First-principles data

r²SCAN+rVV10 predicts that Ag2 Li6 Sn1 (No. 164) has a formation energy of -0.3 eV per atom. r²SCAN+rVV10 predicts that I6 S1 Sn4 (10-1) (No. 12) has a surface energy of 0.2 J/m². r²SCAN+U gives Mo11 O48 Sn1 W12 (No. 65) a formation energy of -2.1 eV per atom. r²SCAN+rVV10 gives zirconium diphosphide (No. 62) a bulk modulus of 134 GPa. r²SCAN+rVV10 predicts that Cu1 Ga1 Se4 Si1 (No. 82) has a volume of 23 Å³ per atom. HSE06 gives BaV3O8 (P21/m) a magnetic moment of 0.0 μB per atom. r²SCAN+rVV10 predicts that Nb3 Se2 Te4 (No. 12) has a bulk modulus of 41 GPa. r2SCAN predicts that Pb1 Pt1 Se1 (110) (No. 198) has a surface energy of 0.8 J/m². Experimentally, CdTiO3 (R-3) has a band gap of 4.03 eV (film, 174.85 nm, UV-Vis transmission). HSE06 predicts that rhombohedral cadmium metatitanate has a calculated least direct gap of 4.74 eV. r2SCAN gives Sc4 Se3 Te1 (No. 47) a density of 5.21 g/cm³, an energy above competing phases of 82 meV/atom, a cohesive energy of 4.89 eV/atom and a states at Fermi level of 0.61 per eV per atom. QSGW with the vertex gives BaSrO2 (R-3m) a band gap by QSGW with the vertex of 5.55 eV and a least direct gap by QSGW with the vertex of 5.55 eV. Experiment gives MnO2 (I4/m) a band gap of 1.3 eV (α). HSE06 predicts that alpha-manganese(IV) oxide has a calculated band gap of 3.1 eV. G0W0 with spin-orbit coupling predicts that Hg1 K2 O2 (No. 139) has a calculated band gap of 4.2 eV. r2SCAN predicts that Cr1 Ni1 Rh2 (221) (No. 123) has a work function of 4.4 eV. LDA gives Ge4 Y2 Zr3 (No. 62) a magnetic moment of 0.0 μB per atom. r2SCAN predicts that BiGaTeO6 (P312) has a formation energy of -1.5 eV per atom.